formula & symmetry & functional & remark & result & experimental value \\
\hline
BaAl2Si2O8 & P21/c & r²SCAN & - & r2SCAN band gap without spin-orbit coupling 5.57 eV & - \\
post-perovskite MgGeO3 & Cmcm & r²SCAN & - & shear modulus 76.0 GPa; modulus of elasticity 201 GPa; Poisson's ratio σ 0.32; D_calc 5.29 g cm⁻³; bulk modulus −V(∂P/∂V) 188 GPa; universal anisotropy index A^U 3.5 & MgGeO3 (ilmenite, R-3): density 4.97 g/cm³, bulk modulus 187 GPa \\
La4GaAsSe2 & P2/m & r²SCAN+rVV10 & - & imaginary part of the interband dielectric function at 3 eV 5.7; imaginary part of the interband dielectric function at 5 eV 7.2 & - \\
Ca3Zn(SeO3)4 & I41/a & r²SCAN & - & conduction-band effective mass 2.60 m₀ & - \\
Na4Ag3PbF12 & Im-3 & r²SCAN & - & total magnetic moment per atom 0.1 μB per atom & - \\
Cs2Sn3Cl8 & C2/m & r²SCAN+rVV10 & - & per-atom electron population of the occupied Cs(5p) states 6.0; normalized first moment of the occupied Cs 5p projected density of states about the VBM -7.33 eV; per-atom electron population of the occupied Sn(5s) states 1.9; normalized first moment of the occupied Sn 5s projected density of states about the VBM -4.60 eV; per-atom electron population of the occupied Sn(5p) states 1.4; per-atom electron population of the occupied Cl(3p) states 5.5 & - \\
Rb2SnTe2Se & P-1 & r²SCAN & - & r2SCAN band gap without spin-orbit coupling 1.79 eV & - \\
BaNiPdGe2 & I-4m2 & r²SCAN & metallic, and in good metals electrons carry most of the heat & D_calc 6.93 g cm⁻³; bulk modulus −V(∂P/∂V) 53.2 GPa; ΘD 205 K; minimum lattice thermal conductivity κ_min 0.49 W/mK & - \\